Q: What does rev-vdW-DF2 give for MnAsS4 (space group C2/m) (spins 120° spiral)?
A: The net magnetization is 0.00 μB per atom.

Q: What does MACE-MPA-0 (machine-learned potential) give for Ga2AlN2As (space group Imm2) (remark: doubtful: it relaxed to a cell whose proportions differ from the given one's by over 8%)?
A: The min. optical phonon freq. at Γ (imag. as negative) is 97.12 cm⁻¹.

Q: What does HSE06 give for GaNiF6 (space group R-3) (spins alternating (10-11) planes)?
A: The net magnetization is 0.00 μB per atom.

Task: estimate the r2SCAN result for Sn8Ni7Cu (space group P-3m1).
Answer: mean atomic volume 17.2 Å³ per atom

Task: estimate the HSE06 result for SnBeLi2Se4 (space group I-4) (at 1.5 GPa) (remark: doubtful).
Answer: effective mass of electrons 0.34 m₀

Q: What does SOGGA11 give for wurtzite ZnSe (space group P63mc) (-1.5% uniaxial strain along [11-20])?
A: The mean atomic volume is 24.0 Å³ per atom.
As measured, unstrained ZnSe (P63mc) has a volume of 22.39 Å³/atom (diffraction).

Q: What does r2SCAN-L give for AlAg3S4 (space group Fmm2)?
A: The density of states within about 0.4 eV of the Fermi energy is 0.640 states/eV per atom.

Task: estimate the r2SCAN result for Mo4NbAl3 (space group P4/mmm) (-0.5% biaxial strain in the (100) plane).
Answer: mean atomic volume 15.6 Å³ per atom

Q: What does MS-B86bl give for ZrHf3N2Te2 (space group P3m1)?
A: The density of states within about 0.2 eV of the Fermi energy is 0.429 states/eV per atom.

Q: What does HSE06 give for PdK2Se2 (space group Cmc21)?
A: The calculated electronic band gap is 2.01 eV.

Task: estimate the LDA+U result for C32H22CuN8O4S4 (space group P1) (at 4 GPa).
Answer: largest local spin magnetic moment μ_spin 0.000 Bohr magnetons

Q: What does PBEsol+DMFT give for W2RuCo3 (space group R-3m)?
A: The largest local d moment surviving at long times in the paramagnet is 0.418 Bohr magnetons, the largest equal-time local magnetic moment of any d shell is 1.530 Bohr magnetons and the quasi-particle mass in units of the bare band mass is 1.468.